Calculated properties

DFT (LDA) predicts that Ni3S (Cmcm) has a mean density of states in a window of roughly ±0.2 eV centred on EF of 0.920 states/eV per atom. PET-OMAD-S (machine-learned potential) gives Zn3MgCsAs3 (Pmm2) (remark: without LO-TO splitting) a highest phonon wavenumber at q = 0 (without LO–TO splitting) of 302 cm^-1. SevenNet-0 (machine-learned potential) predicts that CdBaH2O2F2 (Pm) has a wavenumber of the lowest-lying optical phonon at the Brillouin zone centre (negative if imaginary) of 18.59 cm^-1. DFT-r2SCAN predicts that GaMgIr2 (Fm-3m) has a theoretical density of 14.14 g/cm3, an average nearest-neighbor distance of 2.633 Å, an a of 6.081 Å and an avg. NN distance at the Mg site (8 neighbors) of 2.633 Å. DFT-PBEsol gives wurtzite GaN (P63mc) (+1.5% shear strain between [0001] and [1-100]) a calculated band gap of 1.9 eV. In experiments on unstrained GaN (wurtzite, P63mc), the band gap is 3.39 eV (298 K). r2SCAN+SOC predicts that SnLa2BaO6 (R3) (+1.5% uniaxial strain along [0001]) has a ΔE vs. the undeformed cell of 0.802 meV/atom and a σ_uniaxial (tensile > 0) of 1.024 GPa. PET-OMat-S (machine-learned potential) gives CsRb2NbSe3Te (Cm) (+3% uniaxial strain along [010]) (remark: without LO-TO splitting) a highest phonon wavenumber at q = 0 (without LO–TO splitting) of 308 cm^-1. rVV10 predicts that Sc4SeS3Cl4 (Fmm2) (remark: doubtful) has a reciprocal of the direction-averaged inverse hole effective mass of 0.622 m_e. PET-OMAD-S (machine-learned potential) predicts that CuV2C (R3m) has a wavenumber of the lowest-lying optical phonon at the Brillouin zone centre (negative if imaginary) of 125.5 cm^-1. DFT-HSE06 predicts that Mg3HgO4 (Pmm2) (remark: doubtful) has a calculated minimum direct energy gap of 2.353 eV. DFT-HSE06 gives HfCdN2 (R-3m) (+0.8% biaxial strain in the (0001) plane) a calculated minimum direct energy gap of 3.307 eV, a ΔE vs. the undeformed cell of 2.209 meV/atom and a half-trace of the in-plane stress tensor (compression negative) of 3.687 GPa. PET-OMAD-S (machine-learned potential) predicts that Al2TiW5 (P-4m2) has a bulk modulus B0 of 221 GPa. PBEsol+DMFT gives nickel monoxide (NiO) (Cmcm) a largest long-lived d-shell local moment in the paramagnetic state of 1.875 μ_B and a maximum equal-time d-shell moment of 1.907 μ_B. revTPSS gives Nb3C2P (P6_3/mmc) a volume of 13 Å³/atom. SevenNet-l3i5+D3(BJ) (machine-learned potential) predicts that Nb2TaN3 (Imm2) has a wavenumber of the lowest-lying optical phonon at the Brillouin zone centre (negative if imaginary) of 64.07 cm^-1. PET-MAD-S 1.6 (machine-learned potential) gives SnPb2S2Te (P3m1) (remark: without LO-TO splitting) a highest phonon wavenumber at q = 0 (without LO–TO splitting) of 216 cm^-1. DFT-PBEsol gives Hf5NbC6 (P-3m1) a mean density of states in a window of roughly ±0.4 eV centred on EF of 0.211 states/eV per atom, a G_VRH of 198.0 GPa, a modulus of elasticity (Hill average) of 473.9 GPa, a stiffness matrix element C11 of 519.3 GPa, a stiffness matrix element C12 of 123.2 GPa and a stiffness matrix element C13 of 140.2 GPa. DFT-r2SCAN gives shirokshinite (Mg2NaKSi4O10F2) (-3% uniaxial strain along [100]) a volume of 12 Å³/atom. Experimentally, unstrained Mg2NaKSi4O10F2 (C2/m) has a volume of 12.02 Å³/atom (diffraction). DFT-r2SCAN gives ZrHfN2O (I4mm) (+1.5% uniaxial strain along [110], other dimensions held) a ΔE vs. the undeformed cell of 3.516 meV/atom and a σ_uniaxial (tensile > 0) of 4.496 GPa. DFT-r2SCAN predicts that Pb2FeKO6 (R3) (remark: not the ground state) has a wavenumber of the lowest-lying optical phonon at the Brillouin zone centre (negative if imaginary) of 79.87 cm^-1. DFT-HSE06 predicts that AlMg2LiSe4 (I-4) has a calculated minimum direct energy gap of 3.664 eV. DFT-r2SCAN predicts that Al2NiPtCo2 (P4mm) has a volume of 12 Å³/atom. LDA (VWN) gives Tl2ICl (Pm) (remark: doubtful: it includes the strain energy of another functional's geometry) an energy relative to the composition-weighted average of TlI and TlCl in their Cmcm forms of 43.34 meV/atom. DFT (LDA) predicts that LaAlPAs (R3m) has a calculated minimum direct energy gap of 1.056 eV.